DFT results

compound & space group & system & method & remark & result & expt. \\
\hline
SnSi6C & P-42m & +2.4% biaxial strain in the (001) plane, other dimensions held & r2SCAN & - & E(ε) − E(0) 14.54 meV atom⁻¹; mean in-plane stress σ_∥ (positive = tensile) 4.933 GPa & - \\
LaSi2 & P63mc & - & SOGGA & - & formation energy per atom -0.6 eV atom⁻¹ & LaSi2 (I41/amd): formation enthalpy = -183 kJ/mol (298 K) \\
BaRh2Sn & R-3m, No. 166 & - & SG4 & - & formation energy per atom -0.4 eV atom⁻¹ & - \\
WMoRhPt & Pmmm, No. 47 & - & PBEsol & - & Poisson's ratio (Voigt–Reuss–Hill average) 0.268; polycrystalline longitudinal elastic wave velocity v_l 5.769 km/s; transverse elastic wave velocity in the polycrystal 3.249 km/s; Debye temperature (elastic) 439.8 K & - \\
MgTe & R-3m, No. 166 & uniaxial strain ε = -2% along [11-20] & PET-OMat-S+D3(BJ) (machine-learned potential) & - & volume 31 Å³ per atom & unstrained MgTe (P63mc): volume = 32.42 Å³/atom (diffraction) \\
Cu2GaAlO4 & P-3m1 & - & LDA+U & doubtful & harmonic mean of the directional hole effective masses 2.678 m_e & - \\
CaAuZn2 & R3m, No. 160 & - & PBEsol & - & density of states within about 0.2 eV of the Fermi energy 0.461 states/eV per atom; avg. Fermi velocity v_F 7.244 10⁵ m/s; Hill-averaged shear modulus G_H 23.81 GPa; VRH Young's modulus 61.93 GPa; elastic constant C11 127.7 GPa; elastic constant C12 59.37 GPa & - \\
tetragonal CHN & I4mm, No. 107 & at 4.5 GPa & rVV10 & - & lowest q = 0 optical phonon frequency ν_opt (minus sign if imaginary) 298.7 cm-1 & - \\
Sr2AgCd & Amm2, No. 38 & lattice fixed to that of Sr2AgZn & PET-OMAD-S (machine-learned potential) & - & lowest q = 0 optical phonon frequency ν_opt (minus sign if imaginary) 72.82 cm-1 & - \\
La4Mg3Ga & R-3m, No. 166 & at 3 GPa & PBEsol & - & density of states within about 0.2 eV of the Fermi energy 0.910 states/eV per atom & - \\
SnO & P213 & - & PBEsol & - & calculated E_g 2.0 eV & SnO (P4/nmm): band gap = 0.7 eV \\
Ga3BP4 & R3m, No. 160 & - & PBEsol & - & lowest q = 0 optical phonon frequency ν_opt (minus sign if imaginary) 67.87 cm-1 & - \\
Rb5H4Cl & Immm & - & r2SCAN & - & formation energy per atom -0.6 eV atom⁻¹ & - \\
HfTi3C2As2 & P3m1 & - & MACE-MPA-0 (machine-learned potential) & - & Hill-averaged shear modulus G_H 92.26 GPa; VRH Young's modulus 234.1 GPa; elastic constant C11 273.3 GPa; elastic constant C12 110.2 GPa; elastic constant C13 121.1 GPa; elastic constant C33 268.6 GPa & - \\
MgScZnPt & P4mm, No. 99 & - & PBEsol & - & density of states within about 0.2 eV of the Fermi energy 0.519 states/eV per atom; Hill-averaged shear modulus G_H 36.67 GPa; VRH Young's modulus 96.20 GPa; elastic constant C11 107.8 GPa; elastic constant C12 81.22 GPa; elastic constant C13 72.10 GPa & - \\
CdZnGe2Sb4 & I-4, No. 82 & - & r²SCANh & - & volume 30 Å³ per atom & - \\
InGa5Te4 & Cm, No. 8 & - & LDA & - & calculated E_g 0.0 eV & - \\
Pt2AuCu5 & I4/mmm, No. 139 & - & PET-OMAD-S (machine-learned potential) & - & elastic constant C44 85.00 GPa; Poisson's ratio (Voigt–Reuss–Hill average) 0.354; polycrystalline longitudinal elastic wave velocity v_l 4.163 km/s; transverse elastic wave velocity in the polycrystal 1.978 km/s; Debye temperature (elastic) 281.2 K & - \\
Sr2AlAu & Amm2, No. 38 & - & MS-B86bl & doubtful: it includes the strain energy of another functional's geometry & formation energy per atom -0.5 eV atom⁻¹ & - \\
rock-salt ScN & Fm-3m & -1.5% biaxial strain in the (110) plane & AM05 & - & density of states within about 0.2 eV of the Fermi energy 0.030 states/eV per atom & - \\
Pd3AgCu2 & P4/mmm, No. 123 & - & r2SCAN & - & phonon-induced electrical resistivity parallel to the basal plane at 300 K 3.140 μΩ-cm; c-axis ρ_e-ph at 300 K 4.720 μΩ-cm; total EPC strength λ 0.121; electron mean free path (EMFP) at 300 K 44.21 nm & - \\
Tl5Br3I2 & C2/m, No. 12 & - & LDA & - & effective mass of electrons 0.24 m_e & - \\
Zr2NbRh & P4/mmm, No. 123 & - & MACE-MPA-0 (machine-learned potential) & doubtful: the cell is unstable against strain in DFT & Hill-averaged shear modulus G_H 40.12 GPa; VRH Young's modulus 109.8 GPa; elastic constant C11 216.8 GPa; elastic constant C12 124.3 GPa; elastic constant C13 89.72 GPa; elastic constant C33 215.4 GPa & - \\
AgHg2ScSe3S & Cm, No. 8 & - & LDA & - & formation energy per atom -0.6 eV atom⁻¹ & - \\